Volume: theory against experiment

Ni(UO2)2(PO4)2·12H2O (P-1). Calculations give 9.68 Å³/atom with r2SCAN+rVV10 and 9.7 Å³/atom with r2SCAN+U+rVV10. Experiment gives 10.12 Å³/atom (diffraction).

MgSO4·H2O (C2/c). Calculations give 9.68 Å³/atom with HSE06+D3, 9.934 Å³/atom with PBEsol, 10.07 Å³/atom with HSE06, 10.28 Å³/atom with SevenNet-l3i5 (machine-learned potential) and 10.39 Å³/atom with PBE. Experiment gives 9.89 Å³/atom (diffraction).

Ni(OH)2 (P-3m1). Calculations give 8.19 Å³/atom with PBE, 7.843 Å³/atom with rVV10, 6.811 Å³/atom with LDA, 7.68 Å³/atom with r2SCAN and 7.98 Å³/atom with HSE06. Experiment gives 7.80 Å³/atom (293 K, diffraction).

Fe3(HPO4)4·4H2O (P21/c). Calculations give 9.42 Å³/atom with r2SCAN+U. Measurements give 9.61 Å³/atom (diffraction).